Simulation summary

NpSi (Cmcm), (001) surface, 17.0 Å film; HSE06; calculated bandgap energy 0.00 eV
NiPt (No. 156); HSE06; calculated bandgap energy 0.00 eV; vs measured: Pt0.5Ni0.5 (alloy, disordered fcc, Fm-3m): band gap 0 eV (a metal, no gap)
Li₃NbO₄(1 0 0) slab (No. 139), 8.2 Å thick film; HSE06; calculated bandgap energy 4.46 eV
Co₂PdSi₂(1 0 0) slab (No. 127), 13.2 Å thick film; LDA; calculated bandgap energy 0.00 eV
BaSrCdAs₂(1 0 0) slab (No. 36), 9.0 Å thick film; PBEsol+D3(BJ); calculated bandgap energy 0.69 eV
AuBi, slab model of the (001) surface, ≈12 Å thick, Au → Pd substitution at the outermost Au sites; HSE12s+SOC; calculated bandgap energy 0.00 eV
WReS₃Se (No. 8), 2D form, N = 3 layers; HISS+SOC; calculated bandgap energy 0.00 eV
BiIn₂GaS₆ (No. 11); r2SCAN+D4; calculated bandgap energy 2.25 eV
Sc₄CoSb (No. 15); HSE06; calculated bandgap energy 0.00 eV
Au3Ag2 (I4/mmm), (110) surface, 6.1 Å film; HSE06; calculated bandgap energy 0.00 eV
MgLa₃Al(0 0 1) slab (No. 63), 5.4 Å thick film; HSE12; calculated bandgap energy 0.00 eV
CaInAs (No. 129); HSE06; calculated bandgap energy 0.00 eV
Nb2AlMo (Fm-3m); r2SCAN; calculated bandgap energy 0.00 eV
FrK₂Ag₃Bi₂ (No. 166); r2SCAN; calculated bandgap energy 1.24 eV
Bi₂Se₂Te (No. 71); PBEsol; calculated bandgap energy 0.25 eV; vs measured: Bi2Se2Te (alloy, R-3m): band gap 0.25 eV (ARPES at 10-80 K)
Nb₃Mo₂Co (No. 123); HSE06; calculated bandgap energy 0.00 eV
VOF (P41212), (001) surface, 9.1 Å film; PBEsol; calculated bandgap energy 0.00 eV
Y₂Sb(1 0 0) slab (No. 129), 8.8 Å thick film; r2SCAN; calculated bandgap energy 0.00 eV
Al₃PAsSb (No. 20); TASK; calculated bandgap energy 2.05 eV
Cu2NiO3 (Pmmn); HSE06 (remark: not the ground state; doubtful); calculated bandgap energy 1.44 eV
Sc2RhZn (Fm-3m), (110) surface, 9.2 Å film; HSE06; calculated bandgap energy 0.00 eV
SrAg₂Zn₂ (No. 129); PBEsol; calculated bandgap energy 0.00 eV
Pd₅Se(1 0 0) slab (No. 12), 15.4 Å thick film; OFR2; calculated bandgap energy 0.00 eV
BaAlSiF (P4/nmm), (100) surface, 12.6 Å film; HSE06; calculated bandgap energy 0.26 eV